Simulation summary

- SrCaMn2O6 (strontium calcium manganese oxide) (Fm-3m): PBEsol (remark: not the ground state) V/N 10.6 A^3/atom
- Hf4SSe7 (P3m1): rev-vdW-DF2 V/N 24.5 A^3/atom
- WMo7N8 (P3m1): r²SCAN calculated bandgap energy 0.00 eV
- cubic perovskite barium titanate, initial space group: Pm-3m: PBE0 calculated bandgap energy 3.83 eV [experimental value: band gap = 3.41 eV (thermal gap from high-temperature equilibrium conductivity (above 600 C), conductivity minimum vs PO2)]
- Au3CuSn4 intermetallic (P-3m1): PBEsol cell parameter a 4.279 angstrom, unit-cell parameter c 10.82 angstrom, theoretical density 10.93 g/cm^3, avg. NN distance rNN 2.720 angstrom, shortest Cu–X distance (X in the first shell) 2.588 angstrom, longest Cu–neighbour distance in the first coordination sphere 2.744 angstrom
- HfWO5 (hafnium tungsten oxide) (I4mm): HSE03 calculated bandgap energy 2.68 eV
- hexagonal tungsten trioxide (P6/mmm): HSE06@PBE calculated bandgap energy 2.18 eV [experimental value: WO3 (hexagonal, P6/mmm): optical gap = 3.17 eV (nanostructure, hydrothermal nanosheet film grown with 20% ethanol, UV-Vis Tauc plot)]
- thiospinel tricobalt tetrasulfide, +1.6% axial strain in the [001] direction: PBE V/N 14.4 A^3/atom [experimental value: unstrained Co3S4 (Fd-3m): volume = 14.84 Å³/atom (diffraction)]
- SiO2 (silica) (Imma): r²SCAN V/N 18.5 A^3/atom [experimental value: SiO2 (P3221): volume = 12.55 Å³/atom (diffraction)]
- MnAu intermetallic (Pm-3m), using the MnZn cell parameters: SCAN calculated bandgap energy 0.00 eV [experimental value: unstrained MnAu (phase not stated): band gap = 0 eV (metallic, no gap)]
- B2 MoW (Pm-3m), ε_biax = +0.75% in the (001) plane: PBE+rVV10L DOS within ~0.2 eV of EF 0.525 states/eV per atom, E_strain 2.889 meV/atom, average in-plane stress (σxx + σyy)/2 (tensile > 0) 3.997 GPa
- BiGeSbTe4 (I-4m2): PET-OMAD-S (machine-learned potential) softest optical mode frequency at q = 0 (negative if unstable) -82.37 1/cm
- SrCaTiO4 (I4mm), -3% biaxial strain in the (001) plane, other dimensions held: SevenNet-0 (machine-learned potential) E_strain 24.64 meV/atom, average in-plane stress (σxx + σyy)/2 (tensile > 0) -10.71 GPa
- InGaN2 (indium gallium nitride) (P-4m2): PBEsol V/N 13.3 A^3/atom
- MnFeCoNi intermetallic (Pmm2), +1.6% biaxial strain parallel to (001), zero out-of-plane strain: r2SCAN+rVV10 DOS within ~0.2 eV of EF 0.744 states/eV per atom, average electron speed at the Fermi level 3.341 10⁵ m/s, near-EF spin polarization -56.61 %, largest local spin magnetic moment μ_spin 3.309 μB
- Al2AsP (P-4m2), +2.4% biaxial strain parallel to (001), zero out-of-plane strain: optB86b-vdW calculated bandgap energy 1.35 eV